Experiment gives CsCoCl3 (P63/mmc) a volume of 27.09 Å³/atom (diffraction). We ran PBE on CsCoCl3 (space group P63/mmc) and found that its volume is 28.2 Å³/atom. We ran PBE on Y2O2Se (space group P-3m1, trigonal) and found that its volume is 17.5 Å³/atom. When Ga2NAs (space group P3m1, trigonal) is calculated with PET-OMat-S (machine-learned potential), the volume is 17.3 Å³/atom. When SrHfPt2Bi2 (space group R3m, rhombohedral) is calculated with PBEsol, the volume is 25.2 Å³/atom. When In2AlBSb2As2 (space group Cmm2, orthorhombic) is calculated with PBE, the volume is 26.5 Å³/atom. We ran PET-MAD-S 1.6 (machine-learned potential) on Ta2NbC3 (space group C2/m) and found that its volume is 11.2 Å³/atom. In experiments on SiC (R3m), the volume is 10.33 Å³/atom (diffraction). When SiC (space group P-6m2, hexagonal) is calculated with rev-vdW-DF2, the volume is 13.8 Å³/atom. We ran PBE on NiPt7GeSi7 (space group Pm, monoclinic) and found that its volume is 15.2 Å³/atom.